DFT results

* AlN (Fm$\bar{3}$m, No. 225): GW (G0W0 from PBE) calculated minimum direct band gap 7.169 eV [lab value: AlN (F-43m): smallest direct gap 5.93 eV (film, spectroscopic ellipsometry)]
* C$_{3}$Si$_{3}$N$_{8}$ (Pm, No. 6): HSE06@PBE calculated minimum direct band gap 3.979 eV
* Li$_{3}$N (P6/mmm, No. 191), biaxial ε$_{∥}$ = +1%, (0001) plane: HSE06@PBE calculated minimum direct band gap 2.284 eV
* GeZrO4 (R-3m), on the lattice of HfZrO4: DFT (PBEsol) calculated minimum direct band gap 1.843 eV